Compound	Space group	Case	Method	Remark	Calculated band-gap energy [eV]	lab value
ordered MgSe0.8S0.2	I-4	-	r2SCAN	-	3.45	-
HfSr2S4	Pbca	-	r2SCAN+rVV10	-	1.85	-
Cd4TeSeS2	I-42m	-	GW (G0W0@HSE06)	-	2.04	-
churchite-type YPO4·2H2O	-	-	DD-r2SCANH with spin-orbit coupling	-	10.02	-
Ba2PbO3	P-1	-	HSE06	-	3.63	-
CdMg2Te3	Cc	-	r2SCAN+rVV10	-	2.40	-
ordered Hf0.8Ti0.2C	R-3m	-	r2SCAN	-	0.00	-
Co3TeO6	C2/c	-	r2SCAN+U	-	1.90	-
AlBaF5	P2_12_12_1	start: HSE06	GW (G0W0@HSE06)	-	12.95	-
YIn(PO4)2	I-4m2	-	HSE06	-	5.29	-
Rb2LiRuH6	P-3m1	-	HSE06	-	2.39	-
Sn3Se3S	P2_1/m	-	HSE06	-	0.14	-
BiAlB2O6	R-3	-	HSE06	-	5.60	-
Cs2WBr6	I4/mmm	-	r2SCAN	-	0.27	-
Y4Ra3O9	R32	-	HSE06	-	4.43	-
YNiSn	P-62m	-	r2SCAN	-	0.00	-
SnSiTe3	P-31m	-	HSE06	-	0.00	-
SiICl2	P2_1/c	-	rev-vdW-DF2	-	3.50	-
Ga2Ca3O6	I4/mmm	-	HSE06	-	3.29	-
WZrSc2O8	I-4	-	DD-r2SCANH with spin-orbit coupling	-	4.79	-
Tl3PmS3	P21/m	-	GW (G0W0@HSE06)	4f levels left out	2.16	-
Mn5TiP6O24	P2_1	-	r2SCAN+U	-	0.22	-
Cu2In2Se3S	C2	-	HSE06	-	0.88	CuInSe1.5S0.5 (alloy, I-42d): band gap 1.1 eV (film, 295 K, optical transmission)
Si2BP	I-42d	-	HSE06	-	0.95	-